Computed values

a free-standing (100) film of 7 cation layers cut from polar orthorhombic (Pca21) Hf0.5Zr0.5O2 (polar axis c, Hf and Zr in alternate planes, bare) was studied in LDA on r2SCAN+rVV10 geometries (remark: not checked against measurements), where its surface energy (mean of both faces) equals 1.83 J/m², its energy relative to the bulk monoclinic (P21/c) phase equals 458.7 meV per cation, its energy of the crystal that it was cut from relative to the bulk monoclinic (P21/c) phase equals 43.3 meV per cation and its vacuum level at the polarization's positive face minus that at its negative face equals -0.22 eV.
Within PBEsol + Boltzmann transport with electron-phonon scattering, L12 ZrPt3 (Pm-3m) (remark: the same calculation in r2SCAN missed its lab check) is found to have a phonon-limited resistivity at 295 K of 10.0 μΩ cm and an electron mean free path at 295 K, as ρλ over the phonon-limited resistivity of 59.8 nm.
Within DD-RSH-CAM, P_{In} in IGZO (R3m, No. 160) (remark: this charge state isn't settled) is found to have a distance from the P atom to its nearest neighbour, O (charge +2) of 1.76 Å, a displacement of the P atom from the lattice site (charge +2) of 0.01 Å, a distance from the P atom to its nearest neighbour, O (charge +1) of 1.76 Å and a displacement of the P atom from the lattice site (charge +1) of 0.01 Å.
The etch step CH3Cl(g) → CH3 (on 1 O) + Cl (on 2 Hf) (CH3Cl breaking its C-Cl bond) on m-HfO₂(001), clean surface (in-plane supercell area: 1.06 nm2) was studied in RPBE//r2SCAN+rVV10 (remark: not checked against measurements; the surface is metastable, as it has a lower form), where its adsorption energy before reaction (negative if bound) equals -0.07 eV and its reaction energy (from the separated reactants to the product) equals -0.88 eV.
the gas-phase reaction Si(NMe2) → Si + NMe2 was studied in a collision-limit estimate on ωB97M(2)//PBE0-D3(BJ) (remark: not checked against measurements), where its log10 of an upper bound on the high-pressure rate constant in s⁻¹ (200 °C) equals -25.1, its log10 of an upper bound on the high-pressure rate constant in s⁻¹ (300 °C) equals -17.8 and its log10 of an upper bound on the high-pressure rate constant in s⁻¹ (400 °C) equals -12.6.
dissociation of adsorbed CH₃CH(CH₃)NH₂ into CH₃CH(CH₃)NH* and H* on Al-terminated θ-CuAl₂(001) was studied in harmonic transition-state theory on rev-vdW-DF2 (remark: this method missed its lab check on barriers), where its log10 of the forward rate constant in s⁻¹ (200 °C) equals 5.8, its log10 of the forward rate constant in s⁻¹ (300 °C) equals 7.1, its log10 of the forward rate constant in s⁻¹ (400 °C) equals 8.0, its log10 of the backward rate constant in s⁻¹ (300 °C, per site at unit coverages) equals 2.6 and its log10 of the reaction probability per collision from the gas (300 °C) equals -0.4.
Within rev-vdW-DF2, the reaction CH₂CHCH₂* + O* → CH₂CCH₂* + OH* on the Ir(111) surface (remark: this method missed its lab check) is found to have an activation barrier from the separately adsorbed reactants of 1.39 eV.
Within RPBE, Zn migration by the vacancy mechanism in Mo (Im-3m) (path: the lowest for long-range travel, on Mo's site, paired with a vacancy of Mo) is found to have a migration barrier of 1.35 eV.
The reaction RuO4 → RuO3* + O* on bare tetragonal W2N(001), of the β-Mo2N type (1.46 nm² periodic slab model) was studied in optB88-vdW//r2SCAN+rVV10 (remark: not checked against measurements; a structure isn't fully relaxed; its electronic state is in doubt; other bonds change too; the product is barely a minimum; the slab has a lower form), where its reaction energy (from the separated reactants to the adsorbed products) equals -9.40 eV.
In the lab, IrSi (Pnma) shows a work function of 5.08 eV (photoemission in UHV). Within r2SCAN+rVV10//rev-vdW-DF2, a (201) slab of iridium monosilicide (Pnma, No. 62) (outer planes as cut: Ir/Si/Si/Ir at depths of 0.0/0.4/0.7/1.1 Å, axes: 5.6 × 3.3 × 6.3 Å) (remark: not checked against measurements) is found to have a work function of 4.92 eV.
CH3N(CH3)CHC(CH3)(O)O adsorbed on Cu(111) was studied in rev-vdW-DF2, where its net Bader charge on the adsorbate equals -0.66 e, its work function change on adsorption (one adsorbate per 0.9 nm²) equals -1.74 eV and its highest harmonic wavenumber of the adsorbate equals 3089 cm-1.
Within ωB97M-V//ωB97X-D3(BJ), the gas-phase dissociation W(C2H4)(CO)5 → W(CO)5 + C2H4 (remark: not checked against measurements) is found to have a bond dissociation energy at 0 K of 1.48 eV.
Within r2SCAN+rVV10, the reaction APTES → C9H22NO3Si* + H* (by C-H scission, with the H going to the surface's N; APTES = (3-aminopropyl)triethoxysilane) on clean TiN(100) (1.16 nm² periodic slab model) is found to have a length of the new H-N bond in the product of 1.03 Å.
Within HSE06-D3(BJ)//r2SCAN+rVV10, the reaction SiHCl3(g) → SiCl3* + H* (dissociative adsorption; SiCl3 goes to the Si atom and H to the Ge atom) at the two atoms of one dimer (bare Si and bare Ge) on H-terminated Si(001)-(2×1) except at the reaction site (2.36 nm² simulation cell) (remark: r2SCAN+rVV10 missed its lab check on barriers) is found to have an activation barrier (from the adsorbed state) of 0.58 eV, a transition-state energy (relative to the separated reactants) of 0.05 eV, a reverse barrier of 2.44 eV and an overall barrier (largest rise from any state to a later one) of 0.58 eV.
Within DFT-PBEsol, Mo-site Al at the commensurate tetragonal MoSi₂(110)/TiN(111) heterointerface, Ti-terminated on the TiN side (areal solute density 1/0.71 nm⁻², commensurate 4:9 surface cells, θ = 0.1°, ε(TiN) = 0.9%, 0.6%) (remark: the same calculation in r2SCAN missed its lab check; an idealized interface, with no sites tried inside the TiN; the conductor would break within itself first) is found to have a Rice-Wang change in the work of separation per solute atom (negative if embrittling) (solute on the TiN fracture surface) of 0.07 eV.
the gas-phase dissociation Ga(allyl)Me → Ga(allyl) + CH3 was studied in PBE0-D3(BJ)//ωB97X-D3(BJ) (remark: not checked against measurements), where its bond dissociation energy at 0 K equals 1.19 eV.
the dissociation of adsorbed CH₃CH(CH₃)NCHCNC(CH₂)CH₂ into adsorbed CH₃CH(CH₂)NCHCNC(CH₂)CH₂ and H on Ni(111) was studied in optB88-vdW//rev-vdW-DF2 (remark: not checked against measurements), where its reaction energy (each species adsorbed separately) equals 0.26 eV.
the gas-phase dissociation MgH(OiPr)⁺ → MgH + OiPr⁺ (rearranged) was studied in ωB97M-V//ωB97X-D3(BJ) (remark: not checked against measurements), where its dissociation energy at 0 K equals 0.98 eV.
one Re atom on a perfect, vacancy-free 1T-PtSe₂ ML sheet (freestanding) (relaxed adsorption geometry) was studied in r2SCAN+rVV10 (remark: this method missed its lab check), where its distance from the sheet's mid-plane equals 0.93 Å.
gaseous MgCl(OiPr) (name: chloro(isopropoxo)magnesium) was studied in r2SCAN-D4//ωB97X-D3(BJ) (remark: not checked against measurements), where its vertical ionization energy equals 9.21 eV, its adiabatic ionization energy equals 8.86 eV, its vertical electron affinity equals 0.31 eV, its adiabatic electron affinity equals 0.87 eV and its anion vertical detachment energy equals 1.71 eV.
Within r2SCAN+rVV10, the reaction Si-N + HF → Si-F + H-N of one molecule with one Si-N bond in a-Si₄O₅N₂ (one representative 1.73 Å bond, attacked Si coordinated by 2 O and 2 N, leaving N by 3 Si at 131° and 131° to that bond) (remark: this method missed its lab check on reaction energies; a learned potential made the glass; the attacked bond doesn't fully break) is found to have a reaction energy (from the free gas and the empty glass, negative if favourable) of -0.31 eV.
Within DFT-PBEsol, tetragonal (P42/nmc) Hf0.5Zr0.5O2 with Mg on 3.12% of the cation sites and compensating vacancies on 1.56% of the O sites (stress-free, one quasi-random Zr16Hf15MgO63 cell) (remark: not checked against measurements; the cell is held, and may deform if free) is found to have a mean optical permittivity of 5.31.
subsurface N migration toward the Si-terminated (111) surface of TiSi₂ (C54) (axes a < b < c, 1.5 N atoms/nm², from its most stable site up to 2.15 Å deep to that on the surface) was studied in rev-vdW-DF2 (remark: not checked against measurements; the clean surface is partly reconstructed), where its overall barrier (without zero-point energy) equals 0.50 eV, its zero-point correction to the barrier equals -0.03 eV and its rate prefactor (300 °C) equals 7.5e+12 s⁻¹.
Within ωB97M-V//r2SCAN+rVV10, iPrOH adsorbed on fluorinated rutile TiO2(110), with 5.2 terminal F and 5.2 bridging F per nm² (coverage 0.87 per nm², intact) (remark: not checked against measurements; depends on the slab's thickness; the surface is metastable, as it has a lower form) is found to have an adsorption energy (negative if bound) of -0.67 eV.
Within r2SCAN on r2SCAN+rVV10 geometries, the 180° domain wall on (10-10) in wurtzite Al0.870La0.130N (the zigzag inversion boundary IDB*, one random arrangement of 216 sites) (remark: not checked against measurements; the walls aren't all flat) is found to have a wall energy of 186 mJ/m² and a mean barrier for the wall to move one step, held flat of 561 mJ/m².
the gas-phase reaction SiCl3CH3 → CH3 + SiCl3 was studied in r2SCAN-D4//PBE0-D3(BJ) (remark: not checked against measurements), where its reaction enthalpy at 298 K equals 361.5 kJ/mol.
Within r2SCAN + defect scattering theory, off-center Cl on Li's site in Al₃Li (Pm-3m, No. 221) (remark: not checked against measurements) is found to have a residual resistivity in the dilute limit of 9.12 μΩ cm per at.%.
Within r2SCAN+rVV10, a Y atom (bonded to 15 C) of gaseous tris(methylcyclopentadienyl)yttrium (Y(MeCp)3) (isolated molecule) is found to have a shortest bond length Y-C of 2.65 Å and a longest bond length Y-C of 2.72 Å.
Within ωB97M-V//ωB97X-D3(BJ), the dissociative (e,2e) reaction of gas-phase InHF₂ leading to neutral InF₂ and the H⁺ ion (remark: not checked against measurements) is found to have a thermochemical threshold energy at 0 K of 16.39 eV.
Within r2SCAN+rVV10, Gd-substituted wurtzite GaN (8.33% cation-site substitution) ((0001) layer under equibiaxial strain of +1%, one Ga₄₄Gd₄N₄₈ special quasi-random cell, domain-wall-free polarity inversion through the h-BN-like layered structure) (remark: 4f levels left out) is found to have a volume per cation site (at the transition state) of 23.18 Å³, a c/a ratio (at the transition state) of 1.535 and a calculated band gap (at the transition state) of 2.06 eV.
gaseous PdCp(allyl) (name: (allyl)(cyclopentadienyl)palladium) was studied in binary-encounter-Bethe (BEB) theory on Hartree-Fock orbitals with an ωB97M-V threshold (remark: not checked against measurements; Hartree-Fock's electronic state may differ from DFT's), where its electron-impact ionization rate coefficient (Maxwellian electrons, kT = 2 eV) equals 1.4e-15 m³/s, its electron-impact ionization rate coefficient (Maxwellian electrons, kT = 3 eV) equals 7.6e-15 m³/s, its electron-impact ionization rate coefficient (Maxwellian electrons, kT = 5 eV) equals 3.8e-14 m³/s and its electron-impact ionization rate coefficient (Maxwellian electrons, kT = 10 eV) equals 1.7e-13 m³/s.
Within r2SCAN-D4//ωB97X-D3(BJ), the gas-phase ion-pair formation e⁻ + SnH2(NHMe2) → SnH(NHMe2)⁺ + H⁻ + e⁻ (remark: not checked against measurements) is found to have a thermochemical threshold energy at 0 K of 8.06 eV.